Calculated properties

## MoGeSi (F222)
SevenNet-l3i5 (machine-learned potential) results
lowest optical phonon at the zone centre (negative if imaginary): 91.61 cm⁻¹

## Sr2Mg2SiGe (P4mm), -1.5% uniaxial strain along [110]
WC results
density of states within about 0.2 eV of the Fermi level: 0.105 states/eV per atom

## Zn4Hg2S3Se3 (P3m1)
PBEsol results
calculated band gap: 0.5 eV

## Ni2LiP2 (I4/mmm), (001) biaxial strain, ε = +1.5%
r²SCAN results
density of states within about 0.2 eV of the Fermi level: 0.478 states/eV per atom
energy relative to the unstrained cell: 3.559 meV/atom
mean in-plane stress, positive in tension: 3.023 GPa

## AcOH (R-3m)
r2SCAN+D3(BJ) results
static permittivity: 13

## 1T-silicon ditelluride (P-3m1), (0001) biaxial strain, ε = +2.4%
rVV10 results
density of states within about 0.2 eV of the Fermi level: 0.600 states/eV per atom
mean Fermi velocity: 4.207 10⁵ m/s
energy relative to the unstrained cell: 9.672 meV/atom
mean in-plane stress, positive in tension: 1.763 GPa

## CuPdSr2 (R3m)
mBEEF results
calculated band gap: 0.0 eV

## Ga3BN4 (P-43m)
r²SCAN results
volume: 10 Å³ per atom

## Pd2BaSi (R-3m)
r²SCAN results
resistivity at 300 K: 18 μΩ cm

## ZnAl2Se4 (zinc aluminum selenide) (I-42m), (110) biaxial strain, ε = -2%
r²SCAN results
remark: without LO-TO splitting
top optical phonon: 415 cm⁻¹

## BaMgSiSn2 (I-4m2)
HSE06 results
calculated band gap: 0.0 eV

## BiIr2Zr2Sb (P-4m2)
HSE06 results
density: 11.61 g/cm³
mean distance to the nearest neighbour: 2.744 Å
lattice constant a: 4.493 Å
lattice constant c: 6.358 Å
mean distance from the Zr site to its 4 nearest neighbours: 2.752 Å

## TlKH2F4 (I422)
vdW-DF2 results
mean electron mass: 0.95 electron masses

## RuCuZnSn (F-43m)
PBEsol results
remark: doubtful: differences from other cells or methods may come from unequal k-meshes, smearings or other settings
elastic constant C11: 157.9 GPa
elastic constant C12: 160.7 GPa
elastic constant C44: 66.67 GPa

## ordered In0.5Al0.5Ag3 (P4/mmm)
PBEsol results
lowest optical phonon at the zone centre (negative if imaginary): 65.35 cm⁻¹
resistivity from phonons at 300 K (in the basal plane): 5.701 μΩ cm
resistivity from phonons at 300 K (along c): 5.958 μΩ cm
electron-phonon coupling constant λ: 0.326
electrons' mean free path at 300 K: 16.67 nm

## RbK2AgO2 (I4/mmm)
HSE06 results
mean electron mass: 0.86 electron masses

## ZnSeF (C2), (001) biaxial strain, ε = +1.6%
PBEsol results
lowest optical phonon at the zone centre (negative if imaginary): 44.87 cm⁻¹

## CaWO4 (calcium tungsten oxide) (I41/a)
r²SCAN results
lowest optical phonon at the zone centre (negative if imaginary): 84.66 cm⁻¹

## GaZrSe (P4/nmm)
r²SCAN results
energy of formation: -1.1 eV per atom

## AuRhMg4 (P4/mmm)
PBEsol+DMFT results
largest lasting moment of a d shell in the paramagnet: 0.033 μB
largest instantaneous moment of a d shell: 0.932 μB
mass enhancement of the quasiparticles: 1.021

## W3Al2 (P4/mbm)
PBEsol results
volume: 15 Å³ per atom

## AlGa2AgGd (I-4m2)
PET-OMat-S (machine-learned potential) results
bulk modulus: 76 GPa

## Ba3HfSn2O9 (P-3m1)
PBEsol results
long-wavelength refractive index (mean over directions): 2.161
birefringence (extraordinary less ordinary index): -0.002

## AlN (aluminum nitride)
revTPSS results
volume: 11 Å³ per atom
experimental value: volume 10.43 Å³/atom (diffraction)

## Mg2STe (P3m1), +0.75% biaxial strain in the (0001) plane
PBEsol results
lowest optical phonon at the zone centre (negative if imaginary): 61.36 cm⁻¹

## TiSi3C4 (P3m1), external pressure of 7.5 GPa
HSE06 results
calculated smallest direct gap: 2.171 eV

## Rb2SnF2Cl4 (C2/m)
BEEF-vdW results
energy of formation: -2.0 eV per atom

## hexagonal mercury oxide, (11-20) biaxial strain, ε = +1.5%
BLYP+D3(BJ) results
lowest optical phonon at the zone centre (negative if imaginary): 35.59 cm⁻¹

## Cu2PdFe (P4mm)
r²SCAN results
lowest optical phonon at the zone centre (negative if imaginary): 115.3 cm⁻¹

## ordered Sc0.5In0.5N (P4/nmm)
SevenNet-0 (machine-learned potential) results
lowest optical phonon at the zone centre (negative if imaginary): 107.0 cm⁻¹

## LaZnSi (I41md)
HISS results
calculated band gap: 0.0 eV

## PbSn2Au3 (R32)
r²SCAN results
lowest optical phonon at the zone centre (negative if imaginary): 32.55 cm⁻¹